HfZr₃O₈ [P1, No. 1], +1.5% uniaxial strain along [001]
functional: HSE06@PBE
calculated smallest direct gap: 5.716 eV

wurtzite CdS, -0.8% biaxial strain in the (0001) plane
functional: PET-OMat-S (machine-learned potential)
volume: 26 Å³ per atom
measured: unstrained CdS (P63mc): volume = 25.12 Å³/atom (diffraction)

LuMnHg₂ [P4/mmm, No. 123], +2% biaxial strain in the (100) plane
functional: MACE-MPA-0 (machine-learned potential)
volume: 22 Å³ per atom

PtSn₂S₆, 2D sheet
functional: HSE06
electron affinity: 4.6 eV

Hf₂Zr₃CN₄ [R3̄m, No. 166], +1% biaxial strain in the (0001) plane
functional: PBEsol
density of states within about 0.2 eV of the Fermi level: 0.316 states/eV per atom
energy relative to the unstrained cell: 3.314 meV/atom
mean in-plane stress, positive in tension: 4.780 GPa

BaSrTi2O6 [P4mm], +2.4% uniaxial strain along [100], other dimensions held
functional: PBE0
calculated smallest direct gap: 4.470 eV
measured: BaSrTi2O6 (alloy, Pm-3m): smallest direct gap = 3.96 eV (film, optical transmittance)

GaAlNAs [R3m]
functional: PET-MAD-S 1.6 (machine-learned potential)
volume: 16 Å³ per atom

wurtzite AlSb [P63mc]
functional: PET-MAD-S 1.6 (machine-learned potential)
volume: 30 Å³ per atom
measured: AlSb (F-43m): volume = 28.86 Å³/atom (diffraction)

Ge₃Si₃N₈ [C2, No. 5], -2% biaxial strain in the (100) plane
functional: PBE
mean electron mass: 0.43 electron masses

h-BN [P63/mmc], -2% biaxial strain in the (0001) plane
functional: GFN1-xTB (tight binding)
calculated band gap: 3.5 eV
measured: unstrained BN (hexagonal, P63/mmc): band gap = 6.4 eV (approximate)

Pb₂HfNbO₆ [P4/mmm, No. 123]
functional: CHGNet 0.3.0 (machine-learned potential)
volume: 14 Å³ per atom

TaNbMo₂Co₈ [P3m1, No. 156], +1% uniaxial strain along [1-100]
functional: PBEsol
lattice constant a: 4.687 Å
lattice constant c: 7.590 Å
density: 10.85 g/cm³
mean distance to the nearest neighbour: 2.431 Å
shortest distance from Mo to its first shell of neighbours: 2.666 Å
longest distance from Mo to its first shell of neighbours: 2.846 Å

LiTaO₃ [Cmcm, No. 63]
functional: PBEsol
lattice constant a: 6.589 Å
lattice constant b: 7.527 Å
lattice constant c: 5.635 Å
density: 5.606 g/cm³
mean distance to the nearest neighbour: 1.903 Å
shortest distance from Li to its first shell of neighbours: 1.971 Å
measured: LiTaO3 (3m, R3c): density = 7.45 g/cm³ (single crystal)

MnFe₂Co [P3m1, No. 156]
functional: MACE-MPA-0 (machine-learned potential)
remark: without LO-TO splitting
top optical phonon: 195 cm⁻¹

TiSi₂O₆ [C2, No. 5]
functional: rigid-ion Morse (force field)
volume: 14 Å³ per atom

In2GaTe3, sheet
functional: PBE
electron affinity: 3.7 eV

Ge [Ia3̄, No. 206], at 2 GPa
functional: SevenNet-0 (machine-learned potential)
volume: 21 Å³ per atom
measured: Ge (Fd-3m) at ambient pressure: volume = 22.63 Å³/atom (diffraction)

fcc Ir [Fm3̄m, No. 225]
functional: PET-OMAD-S (machine-learned potential)
bulk modulus: 386 GPa
measured: bulk modulus = 357 GPa

WMoN₂ [P6̄m2, No. 187], P-6m2 order with 6% unlike pairs
functional: PET-OMAD-S (machine-learned potential)
energy relative to the P-6m2 order with 12% unlike pairs: 2.149 meV/atom

B4SbAs3 [P-43m]
functional: HSE06@PBE
calculated band gap: 1.6 eV

Ga2SiTe [P3m1], +1% biaxial strain in the (0001) plane
functional: HSE06
calculated smallest direct gap: 0.152 eV

HfZrSe₄, 2D sheet, +2.4% uniaxial strain in its plane, at right angles to a shortest lattice vector, other dimensions held
functional: GLLB-SC
hole mass (harmonic mean over directions): 0.213 m_e

rock-salt SnSe [Fm3̄m, No. 225]
functional: AM05
longitudinal speed of sound in a polycrystal: 3.958 km/s
transverse speed of sound in a polycrystal: 2.277 km/s
elastic Debye temperature: 252.9 K
measured: SnSe (Pnma): transverse speed of sound = 1250 m/s, or 1.25 km/s (ultrasonic pulse echo), Debye temperature = 142 K (300 K, from elastic constants, derived from sound speeds along b, ultrasonic pulse-echo); SnSe (α, Pnma): longitudinal speed of sound = 2717 m/s

RhAl [P-6m2]
functional: PBEsol
energy of formation: -0.8 eV per atom
measured: RhAl (Pm-3m): formation enthalpy = -212.7 kJ/mol (powder, direct synthesis calorimetry)

SnGeBi₄S₈ [C2/m, No. 12]
functional: rVV10
shear modulus (Hill average): 24.23 GPa
Young's modulus (Hill average): 60.72 GPa
Poisson's ratio (Hill average): 0.253

TiSi₂ [Immm, No. 71]
functional: r2SCAN
density of states within about 0.2 eV of the Fermi level: 0.407 states/eV per atom
mean Fermi velocity: 6.713 10⁵ m/s

WMoS₂Te₂ [P6̄m2, No. 187], -0.5% uniaxial strain along [0001]
functional: PBE+D3(BJ)
energy relative to the unstrained cell: 0.151 meV/atom
uniaxial stress, positive in tension: -0.364 GPa

Ba2SrTi3O9 [Pmm2]
functional: PBE
remark: without LO-TO splitting
top optical phonon: 711 cm⁻¹

LaMn₂Li₃ [P6/mmm, No. 191], +2.4% uniaxial strain along [1-100], other dimensions held
functional: PBEsol
mean distance to the nearest neighbour: 2.754 Å
shortest distance from La to its first shell of neighbours: 3.021 Å
longest distance from La to its first shell of neighbours: 3.021 Å

Ni2CuSn [R3m], +1% biaxial strain in the (0001) plane
functional: PBEsol
strain normal to the (0001) plane: -0.755 %

Hg₂SSe [R3̄m, No. 166], on the lattice of Cd2SSe
functional: PBE
density of states within about 0.2 eV of the Fermi level: 0.459 states/eV per atom
mean Fermi velocity: 5.200 10⁵ m/s

MgAuSn [F-43m], on the lattice of MgCuSn
functional: PET-OMat-S (machine-learned potential)
longitudinal speed of sound in a polycrystal: 3.584 km/s
transverse speed of sound in a polycrystal: 0.534 km/s
elastic Debye temperature: 66.84 K